compound  space group  case  measured  functional  remark  result
S2 Se2 Ti1 Zr1  -  2D form, uniaxial strain εyy = +2%, y in-plane and ⊥ shortest lattice vector  -  PET-OMat-S+D3(BJ) (machine-learned potential)  -  energy relative to the unstrained cell 3.039 meV/atom; uniaxial stress, positive in tension 1.301 N/m
orthorhombic Fe2 Ge3 Si1  Fmm2  strained +4.5% in shear between [001] and [010]  -  DFT-PBEsol  -  net moment 0.00 μB per atom
hexagonal Co3 Pd1  P6̄m2  -  -  PET-OMat-S (machine-learned potential)  -  volume 12.1 Å³ per atom
rhombohedral Nb1 P1 S2 Sc1  R3m  -  -  r2SCAN+rVV10  -  density of states within about 0.2 eV of the Fermi level 0.435 states/eV per atom
Cs2RuCl6  Fm-3m  -  -  PET-OMat-S (machine-learned potential)  -  shear modulus (Hill average) 5.78 GPa; Young's modulus (Hill average) 14.53 GPa; elastic constant C11 15.88 GPa; elastic constant C12 7.04 GPa; elastic constant C44 6.91 GPa; Poisson's ratio (Hill average) 0.257
silicon  -  -  shear modulus 66.6 GPa (isotropic aggregate from single-crystal elastic constants), Young's modulus 161 GPa (polycrystal), C11 165.8 GPa (single crystal, 300 K), C12 64 GPa (cubic, single crystal, 298 K), C44 79.5 GPa (single crystal)  DFT (LDA)  -  shear modulus (Hill average) 61.42 GPa; Young's modulus (Hill average) 150.9 GPa; elastic constant C11 154.6 GPa; elastic constant C12 61.56 GPa; elastic constant C44 73.98 GPa
cubic Bi1 Sn1  Fm3̄m  under uniaxial strain of +1% in the [110] direction  -  RPBE  -  volume 33.3 Å³ per atom
tetragonal O9 Pb3 Ti2 Zr1  P4mm  -  -  DFT (LDA)  -  mean electron mass 0.91 electron masses
Cd2SSe  P3m1  -  -  DFT-PBE  -  volume 28.1 Å³ per atom
HfSi4C5  I-4m2  -  -  DFT-PBE  -  mean electron mass 0.31 electron masses
ZnAl2GeO6  P-6m2  at 4.5 GPa  -  LAK  -  computed band gap 0.00 eV
monoclinic Ga1 In3 N4  Pm  ε = +1.6% along [010], all other strain components zero  -  DFT-PBEsol  doubtful: the gap is so narrow that the bands may be crossed or inverted  computed band gap 0.03 eV